Calculated properties

- ordered Cd<sub>0.5</sub>Hg<sub>0.25</sub>Zn<sub>0.25</sub>S (space group P3m1, trigonal), substitutional Ag on the Hg site (Ag<sub>Hg</sub>), sublattice concentration 1/4: PBEsol+U (remark: doubtful: the moment doesn't fit the electron count, so bands are partly filled on this k-mesh) computed largest E<sub>g</sub> near the Fermi energy 0.608 eV, computed energy gap between occupied and unoccupied states 0.000 eV
- ordered InP<sub>0.5</sub>As<sub>0.5</sub> (space group Pm, monoclinic), neutral As on the In site (As<sub>In</sub>) (site 6 of 6), 24-atom simulation cell, with respect to the elemental phases: MS2 (remark: doubtful: it includes the strain energy of another functional's geometry) energy of formation 1.74 eV
- Pb<sub>3</sub>CdSe<sub>2</sub>Te<sub>2</sub> (space group R3m, rhombohedral): GGA-PBEsol computed largest E<sub>g</sub> near the Fermi energy 0.474 eV, computed energy gap between occupied and unoccupied states 0.474 eV
- MoSi2-type Hf2Cu (space group I4/mmm), (001) surface, 16.8 Å film: GGA-PBE mean nearest-neighbor separation 2.822 Å, film thickness measured between the outermost atomic centers 14.47 Å, minimum nearest-neighbour distance 2.785 Å
- YScInN<sub>3</sub> (space group I4mm, tetragonal): r²SCAN harmonic mean of the directional hole effective masses 0.404 m_0
- CuBS<sub>2</sub> (space group I-42d, tetragonal), substitutional Cl on the S site (Cl<sub>S</sub>), sublattice concentration 1/16: PBE+D3 (remark: doubtful) net spin magnetization integrated over the cell 0.334 μ_B, maximum spin magnetic moment on a single atom 0.114 μ_B
- 4H-Ag (space group P63/mmc), (0001) surface, 4.7 Å film: PW91 surface energy γ 0.91 J/m²; vs measured: Ag (Fm-3m): mean surface energy = 1.1 J/m² (solid-vapour, at the melting point)
- NaGeN(11-20) surface (space group P6<sub>3</sub>mc, hexagonal), 7.8 Å thick layer: GGA-PBE surface energy γ 0.70 J/m²
- TiVO4 (space group Cmmm), (010) surface, 6.6 Å film: vdW-DF2 ionization potential 5.71 eV
- 4H-carborundum (space group P6<sub>3</sub>mc, hexagonal), substitutional Sb on the Si site (Sb<sub>Si</sub>) (site 2 of 2), 1-in-16 doping, with +1.2% equibiaxial strain parallel to (0001): r²SCAN (remark: doubtful: it includes the strain energy of another functional's geometry) substitution energy E<sub>sub</sub> 4.87 eV
- ordered InP<sub>0.25</sub>As<sub>0.25</sub>Sb<sub>0.5</sub> (space group Pmm2, orthorhombic), neutral Sb vacancy defect (Vac<sub>Sb</sub>) (site 2 of 2), 32-atom supercell: GGA-PBEsol average outward movement of the atoms coordinating the defect site -0.301 Å, maximum host-atom displacement 0.726 Å
- yttrium tetraboride (space group P4/mbm, tetragonal): PET-MAD-S 1.6 (machine-learned potential) volume 10.2 Å³ per atom; vs measured: volume = 10.16 Å³/atom (diffraction)
- ordered Sr<sub>0.25</sub>Ca<sub>0.75</sub>Mg<sub>2</sub> (space group P3m1, trigonal), substitutional Na on the Ca site (Na<sub>Ca</sub>) (next to 1 Ca, 12 Mg and 3 Sr), sublattice concentration 1/9: vdW-DF substitution energy E<sub>sub</sub> 0.54 eV
- Sn<sub>2</sub>GeC<sub>3</sub>Si<sub>4</sub> (space group Cm, monoclinic): r²SCAN volume 16.4 Å³ per atom
- hafnium dioxide(1 0 0) surface (space group P4<sub>2</sub>/nmc, tetragonal), 8.8 Å thick layer: r²SCAN mean nearest-neighbor separation 2.043 Å, film thickness measured between the outermost atomic centers 7.257 Å
- modified-fluorite ruthenium oxide(1 1 0) surface, 5.1 Å thick layer: AM05 (remark: doubtful: it includes the strain energy of another functional's geometry) surface energy γ 1.96 J/m²
- ordered Ta<sub>0.5</sub>Nb<sub>0.5</sub>P (space group Imm2, orthorhombic): PET-OMat-S+D3(BJ) (machine-learned potential) bulk modulus B 206 GPa
- In2S3 (space group R-3), (11-20) surface, 6.5 Å film: PBE+D3 (remark: doubtful: it includes the strain energy of another functional's geometry) surface energy γ 0.44 J/m²
- CaZnCu4 (space group Cmmm): r²SCAN (remark: doubtful) mixing energy relative to CaZn<sub>5</sub> and CaCu<sub>5</sub> in the P6/mmm structure -19.21 meV per atom
- wurtzite indium(III) arsenide(10-10) surface, 3.7 Å thick layer: PET-OMat-S (machine-learned potential) surface energy γ 0.35 J/m²; vs measured: InAs (F-43m): surface energy = 0.43 J/m² (single crystal, (110) face, indentation)
- ordered Ga<sub>0.5</sub>Al<sub>0.5</sub>Sb (space group R3m, rhombohedral), substitutional Zn on the Al site (Zn<sub>Al</sub>), sublattice concentration 1/7: GGA-PBE (remark: doubtful) substitution energy E<sub>sub</sub> 0.43 eV
- In<sub>3</sub>P<sub>2</sub>Sb (space group P3m1, trigonal), substitutional Bi on the Sb site (Bi<sub>Sb</sub>), sublattice concentration 1/4: GGA-PBE substitution energy E<sub>sub</sub> 0.45 eV
- Ge<sub>2</sub>CO<sub>2</sub> (space group I-4m2, tetragonal): PBE+D3(BJ) length of lattice vector a 3.131 Å, c 12.41 Å
- ordered ZnS<sub>0.5</sub>Se<sub>0.5</sub>(11-20) surface (space group R3m, rhombohedral), 5.8 Å thick layer: HSE06@PBE computed band gap 3.16 eV
- TaNbC (space group P3m1, trigonal), substitutional B on the C site (B<sub>C</sub>), sublattice concentration 1/9: AM05 electronic density of states near the Fermi level (within about 0.4 eV) 0.412 states/eV per atom
- lanthanum aluminum oxide(1 0 0) surface (space group I4/mcm, tetragonal), 5.4 Å thick layer: WC ionization potential 5.62 eV
- Hf<sub>2</sub>SnPtS<sub>8</sub> (space group P2/m, monoclinic), substitutional As on the S site (As<sub>S</sub>) (site 1 of 4), x_As = 6.25%: LAK computed largest E<sub>g</sub> near the Fermi energy 0.766 eV, computed energy gap between occupied and unoccupied states 0.000 eV
- cadmium(II) selenide, (110)-oriented film, roughly 9 angstroms thick: HSE06@PBE ionization potential 6.29 eV
- WZrSi<sub>2</sub> (space group Pmc2<sub>1</sub>, orthorhombic): GGA-PBEsol (remark: doubtful: it relaxed to a cell whose proportions differ from the given one's by over 8%) volume 15.5 Å³ per atom
- NaCl-type strontia(0 0 1) surface, 13.0 Å thick layer: GGA-PBE computed band gap 2.42 eV; vs measured: bulk SrO (rock-salt, Fm-3m): band gap = 5.9 eV
- Al<sub>6</sub>Sb<sub>5</sub>As (space group P31m, trigonal): GGA-PBEsol (remark: doubtful) ε(0) 12.9
- indium gallium zinc oxide(11-20) surface (space group R3m, rhombohedral), 5.0 Å thick layer: r²SCAN ionization potential 5.95 eV